| crystal | space group | theory | result | measured |
|---|---|---|---|---|
| pyrochlore Nd2Zr2O7 | - | optB86b-vdW | cell parameter a 10.700 Å | a = 10.66 Å (pyrochlore, single crystal, 6 K, neutron diffraction) |
| Na2SiO3 | No. 36 | r2SCANh | cell parameter a 10.492 Å; unit-cell parameter b 6.051 Å; unit-cell parameter c 4.782 Å | a = 10.43, b = 6.02, c = 4.81 Å (diffraction, on the paper's own axes) |
| pyrite CoS2 | - | r2SCAN+D4 | cell parameter a 5.504 Å | a = 5.535 Å (pyrite) |
| C40 CrSi2 | P6222 | RPBE | cell parameter a 4.431 Å; unit-cell parameter c 6.397 Å | a = 4.422, c = 6.351 Å (hexagonal) |
| rock-salt InTe | - | r2SCANh | cell parameter a 6.220 Å | a = 6.177 Å (298 K) |
| Ag3CuS2 | I41/amd | AM05 | cell parameter a 8.398 Å; unit-cell parameter c 11.876 Å | a = 8.663, c = 11.743 Å (jalpaite) |
| ZnSc2S4 | No. 227 | MS2 | cell parameter a 10.483 Å | a = 10.483 Å (spinel) |
| Re4Si7 | No. 8 | r2SCAN+D4 | cell parameter a 23.081 Å; unit-cell parameter b 3.132 Å; unit-cell parameter c 8.269 Å; lattice parameter β 92.77 degrees | - |
| cubic RuSe2 | - | RPBE | cell parameter a 6.037 Å | a = 5.933 Å (pyrite) |
| Re2C | No. 194 | HSEsol | cell parameter a 2.821 Å; unit-cell parameter c 9.749 Å | a = 2.842, c = 9.858 Å (powder XRD) |
| rock-salt LaS | No. 225 | RPBE | cell parameter a 5.929 Å | a = 5.86 Å (NaCl type) |
| BaMgF4 | Cmc21 | revTPSS | cell parameter a 4.123 Å; unit-cell parameter b 14.668 Å; unit-cell parameter c 5.862 Å | a = 4.129, b = 14.513, c = 5.818 Å (295 K, powder X-ray diffraction, on the paper's own axes) |